crystal & symmetry & system & measured & theory & remark & result \\
\hline
HfTiSe2Te2 & P2/m & - & - & MACE-MPA-0 (machine-learned potential) & doubtful: it includes the strain energy of another functional's geometry & E$_{f}$ -0.99 eV/atom \\
CuPt-ordered InGaAs$_{2}$(11$\bar{2}$0) surface & - & film thickness 6.3 Å & - & PBEsol+D3 & - & IP 5.03 eV \\
NbWTe4 & No. 8 & - & - & PBE+D3(BJ) & - & lattice constant a 13.45 angstrom; b-axis lattice constant 3.579 angstrom; unit cell dimension c 6.178 angstrom; crystallographic density D$_{x}$ 8.898 g cm⁻³; mean nearest-neighbour (NN) spacing 2.726 angstrom; β (conventional cell) 98.91 degrees \\
InTe (indium monotelluride) & R3m, #160 & 2D slab, 3 monolayers & InTe (P63/mmc): band gap = 1.8 eV (film, 2 layers, scanning tunnelling spectroscopy) & GGA-PBE & - & calculated minimum vertical band gap 0.763 eV \\
AlBN$_{2}$(11$\bar{2}$0) surface & P3m1, #156 & film thickness 4.3 Å & - & PW91 & - & calculated minimum vertical band gap 1.913 eV \\
TiW2CN2 & P-6m2 & neutral N-on-C antisite, 24-atom cell, from the pure elements & - & PET-OMat-S (machine-learned potential) & - & ΔE$_{f}$ -0.07 eV \\
AlSc4N5 & I4/mmm & - & - & GGA-PBEsol & - & lattice constant a 3.127 angstrom; unit cell dimension c 21.91 angstrom; crystallographic density D$_{x}$ 4.292 g cm⁻³; mean nearest-neighbour (NN) spacing 2.136 angstrom; average distance from Al to its 6 nearest neighbors 2.163 angstrom \\
TaW$_{2}$ & Fmmm, #69 & - & - & GGA-PBEsol & - & density of states within about 0.2 eV of the Fermi energy 0.451 states/eV per atom; ⟨v$_{F}$⟩ 7.512 10⁵ m/s \\
AlB$_{2}$P$_{2}$As & Imm2, #44 & - & - & PET-OMat-S+D3(BJ) (machine-learned potential) & - & polycrystalline shear modulus in the Voigt-Reuss-Hill approximation 79.41 GPa; E$_{VRH}$ 194.6 GPa \\
TiSnS$_{3}$Se & Pm, #6 & - & - & r2SCAN+rVV10 & - & cell volume per atom 22.2 Å³ per atom \\
PbSiGe$_{2}$ & R3m, #160 & phosphorus replacing germanium (P$_\text{Ge}$) (next to 1 Pb and 3 Si), substituted fraction x = 1/14 & - & GGA-PBE & - & density of states within about 0.4 eV of the Fermi energy 0.243 states/eV per atom \\
FeCoNi & I4mm & - & FeCoNi (alloy, Fm-3m): bulk modulus = 177 GPa (from single-crystal sound velocities) & SevenNet-0 (machine-learned potential) & doubtful: it relaxed to a cell whose proportions differ from the given one's by over 8% & incompressibility 57 GPa \\
MnMoN$_{2}$(11$\bar{2}$0) surface & P6$_{3}$/mmc, #194 & film thickness 4.2 Å & - & GGA-PBE & - & calculated bandgap energy 0.00 eV \\
TaW3Si8 & Cmmm & - & - & GGA-PBEsol & - & E$_{f}$ -0.45 eV/atom \\
In3AsSb2 & P3m1 & (11-20) surface, 4.5 Å film & - & GGA-PBE & - & electron affinity (EA) 3.43 eV \\
GeSb$_{2}$Se$_{2}$Te$_{2}$ & R3m, #160 & - & - & LDA & doubtful: the gap is so narrow that the bands may be inverted & electron effective mass m* 0.11 m_e \\